## I$_3$Np (0001) surface [P6$_3$/m, #176], slab thickness = 9.1 Å
DFT-PBEsol results
remark: not the ground state; doubtful
work function φ: 4.76 eV

## Sn$_2$Te$_8$TiZr [C2/m, #12]
PET-MAD-S 1.6 (machine-learned potential) results
remark: doubtful: it includes the strain energy of another functional's geometry
E$_f$: -0.52 eV per atom

## GeP [R$\bar{3}$m, #166], isolated sheet, 1 layer thick
MS1 results
ionization energy: 6.00 eV

## chi-Co$_3$W, Ti-for-Co substitution, 1/18 substitution
DFT-r2SCAN results
remark: doubtful: it includes the strain energy of another functional's geometry
energy of substitution: 0.44 eV

## YRuSi [P4/nmm]
HISS results
computed band gap E$_g$: 0.00 eV

## Ca$_5$Pb$_3$ (10$\bar{1}$1) surface [P6$_3$/mcm, #193], slab thickness = 13.0 Å
HSE12s results
remark: doubtful: it includes the strain energy of another functional's geometry
surface formation energy: 0.58 J m⁻²

## C$_7$Hf$_6$V [C2/m, #12]
DFT-r2SCAN results
density of states N(E) averaged over approximately E$_F$ ± 0.4 eV: 0.214 states/eV per atom

## Ga$_3$InSe$_4$Te$_4$ [P1, #1]
PET-MAD-S 1.6+D3(BJ) (machine-learned potential) results
Voigt–Reuss–Hill shear modulus: 16.92 GPa
isotropic Young's modulus in the Voigt–Reuss–Hill (VRH) scheme: 43.27 GPa
highest zone-center phonon frequency of the computed cell: 242.2 cm^-1
polycrystalline Poisson's ratio ν (Hill average): 0.279
isotropic aggregate V$_P$: 3.110 km/s
v$_t$ (polycrystal): 1.722 km/s

## Pb$_4$Se$_2$Sn$_3$Te$_5$ [Cm, #8], Na-for-Pb substitution (site 4 of 4), 1/12 substitution
DFT-r2SCAN results
lattice parameter a: 7.737 Å
unit-cell parameter b: 4.481 Å
unit-cell edge length c: 25.93 Å
⟨d$_{NN}$⟩ (dopant site, 6-fold coordination): 3.233 Å
change in cell volume per atom: -0.737 %

## NOTa [C2/m, #12], Ir-for-Ta substitution (next to 3 N and 3 O), 1/12 substitution
DFT-r2SCAN results
remark: doubtful
computed width of the largest electronic gap close to E$_F$: 1.102 eV
measured: undoped NOTa (C2/m): optical gap = 2.15 eV (roughly, at an unstated temperature)

## AgPrSb$_2$ [P4/nmm, #129]
PET-OMat-S (machine-learned potential) results
average volume per atom: 26.2 A^3/atom

## Al$_4$Cu$_3$Mn (110) surface [P4/mmm, #123], slab thickness = 4.1 Å
HISS results
remark: doubtful: it includes the strain energy of another functional's geometry
surface formation energy: 1.00 J m⁻²